- B11 TiAg, point defect Cd_Ag, 1 out of 16: r²SCAN lattice constant a 2.906 Å, lattice constant c 8.154 Å, mean distance from the doped site to its 12 nearest neighbours 2.940 Å, change in volume per atom 0.490 %
- V2Ru in I4/mmm, #139, point defect Pd_Ru, 1 out of 9: r²SCAN lattice constant a 2.964 Å, lattice constant c 9.054 Å, mean distance from the doped site to its 8 nearest neighbours 2.630 Å, change in volume per atom 0.519 %
- Ni3ZnSi2 in P6/mmm, #191, point defect Pd_Ni, 1 out of 18: r²SCAN lattice constant a 4.945 Å, lattice constant c 3.693 Å, mean distance from the doped site to its 10 nearest neighbours 2.503 Å, change in volume per atom 1.528 %
- AgTlI2 in I4/mcm: HSE06 lattice constant a 8.487 Å, lattice constant c 7.817 Å, density 6.678 g/cm³, mean distance to the nearest neighbour 3.090 Å, shortest distance between two atoms 2.892 Å; vs lab value: a = 8.34, c = 7.66 Å (diffraction)
- LiCuIn2S4 in I-4: r²SCAN lattice constant a 5.589 Å, lattice constant c 11.23 Å
- MnGaGe in P4/nmm, #129, point defect Sn_Mn, 1 out of 8: r²SCAN lattice constant a 4.111 Å, lattice constant c 5.938 Å, mean distance from the doped site to its 12 nearest neighbours 2.866 Å, change in volume per atom 4.958 %
- Zr2Ga in I4/mcm, #140: r²SCAN lattice constant a 6.714 Å, lattice constant c 5.418 Å, density 6.857 g/cm³, mean distance to the nearest neighbour 2.825 Å, mean distance from Ga to its 10 nearest neighbours 2.848 Å; vs lab value: a = 6.712, c = 5.443 Å (CuAl2 type)
- Pb5SSe4 in I4/m, #87, point defect Ge_Pb (next to 2 S and 4 Se), 1 out of 15: PBEsol lattice constant a 9.527 Å, lattice constant c 6.078 Å, mean distance from the doped site to its 6 nearest neighbours 2.909 Å, change in volume per atom -0.994 %
- Ti2C, (100) film, ca. 10 Å thick: PBEsol lattice constant a 3.086 Å, lattice constant b 5.041 Å, mean distance to the nearest neighbour 2.078 Å, height between the outermost atoms 8.877 Å
- Na3CrH6 in R-3: r²SCAN lattice constant a 5.437 Å, lattice constant c 13.13 Å
- K2MgGeS4 in C2, Si substituting for Ge, 1 in 4: PBEsol lattice constant a 9.678 Å, lattice constant b 8.312 Å, lattice constant c 7.005 Å, mean distance from the doped site to its 4 nearest neighbours 2.142 Å, change in volume per atom -0.599 %
- CdCrF6 in R-3, #148: r²SCAN lattice constant a 5.120 Å, lattice constant c 14.08 Å; vs lab value: a = 5.14, c = 14.075 Å (diffraction)
- 2H delafossite AgAlO2, point defect Se_O, 1 out of 16: r²SCAN lattice constant a 2.912 Å, lattice constant c 12.67 Å, mean distance from the doped site to its 4 nearest neighbours 2.370 Å, change in volume per atom 5.755 %
- V2O5 in C2/m: r²SCAN lattice constant a 11.46 Å, lattice constant b 3.545 Å, lattice constant c 4.395 Å
- KBa4Bi3O in Fmmm, #69: PBEsol lattice constant a 12.62 Å, lattice constant b 12.63 Å, lattice constant c 16.59 Å
- Ta5WCN5 in Pm, #6, point defect F_N (site 1 of 5), 1 out of 10: r²SCAN lattice constant a 5.236 Å, lattice constant b 2.919 Å, lattice constant c 9.048 Å, mean distance from the doped site to its 5 nearest neighbours 2.276 Å, change in volume per atom 1.337 %